According to rVV10, trigonal Ga4TeS3 in P3m1 ((0001) plane strained biaxially by -2.25%, remaining dimensions unchanged) has a softest optical mode frequency at q = 0 (negative if unstable) of 22.10 cm^-1.
At the OFR2 level, orthorhombic Co2W in Immm shows a density of states within about 0.2 eV of the Fermi energy of 1.137 states/eV per atom, a mean carrier speed at the Fermi energy of 2.675 10⁵ m/s, a spin polarisation near the Fermi level of -40.54 % and a largest local magnetic moment (spin contribution) of 0.715 Bohr magnetons.
At the PET-OMat-S (machine-learned potential) level, rhombohedral B6Ge in R-3m (remark: without LO-TO splitting) shows a highest-frequency Γ mode without LO–TO splitting of 941 cm^-1.
According to PBEsol, tetragonal GaTiSb in P4/nmm has a room-temperature resistivity of 47 μΩ·cm.
At the HLE17 level, orthorhombic HfSi2C3 in Pmm2 shows a me* of 0.43 m_0.
At the MS-PBEl level, D022 Ni3Nb shows a volume of 12 Å^3/atom. When it is measured, the volume is 12.14 Å³/atom (diffraction).
According to HISS+SOC, Ti4CuAg in Cmmm has a volume of 16 Å^3/atom.
According to SevenNet-0 (machine-learned potential), tetragonal HfFe4Si3 in P4/mmm has an E_form of -0.5 eV/atom.
According to mBEEF, tetragonal ScYSb in P4/nmm has a density of states within about 0.2 eV of the Fermi energy of 0.809 states/eV per atom.
According to PBEsol, tetragonal Al2NiY in P4/mmm has a density of states within about 0.4 eV of the Fermi energy of 0.650 states/eV per atom and a Γ-point frequency of the computational cell's topmost phonon branch of 363.2 cm^-1.
At the OFR2 level, rhombohedral BaAs2B2O7 in R32 shows a calculated band-gap energy of 4.0 eV.
According to HISS, tetragonal Ag2InAu2Sb in P-4m2 has a calculated band-gap energy of 0.0 eV.